Simulation summary

Experimentally, LiAlH4 (P21/c) has a highest zone-centre phonon of 1837 cm⁻¹ (Raman). We ran r²SCAN, harmonic on α-LiAlH<sub>4</sub> (P2<sub>1</sub>/c, #14) and found that its r2SCAN-calculated lowest optical vibrational frequency at Γ (minus sign for imaginary modes) is 105 cm-1, its max. phonon frequency at q = 0 (r2SCAN, without NAC) is 1920 cm-1, its lowest phonon frequency at cell-doubling wave vectors from r2SCAN (negative values denote imaginary modes) is 43 cm-1, its frequency of the most unstable phonon mode from r2SCAN (negative, or 0 if all modes are stable) is 0 cm-1, its maximum phonon energy ħω_max (r²SCAN) is 1927 cm-1 and its r²SCAN mean phonon frequency is 775 cm-1. We ran r2SCAN on Fe<sub>4</sub>GaSb<sub>3</sub> (P6<sub>3</sub>/mmc, #194) (remark: the magnetic order is undecided) and found that its largest local moment is 2.54 Bohr magnetons, its magnetization is 0.01 T, its absolute DOS spin polarization at E<sub>F</sub> is 4 % and its energy of the lowest non-ferromagnetic order relative to the ferromagnetic state is -62.7 meV per magnetic atom. When CsBiMoSe<sub>5</sub> (P1, #1) is calculated with r2SCAN, the E<sub>form</sub> is -0.7 eV atom⁻¹. We ran LAK on Ba<sub>4</sub>SiP<sub>4</sub> (P-43n, #218) and found that its net magnetization is 0.0 Bohr magnetons per atom.